[MACE-MPA-0 (machine-learned potential)] LaCuSi (space group P63/mmc): volume = 21.7 Å³/atom [expt.: volume 21.41 Å³/atom (diffraction)]
[LDA] Cu2CdTiSTe3 (space group Cm): volume = 24.8 Å³/atom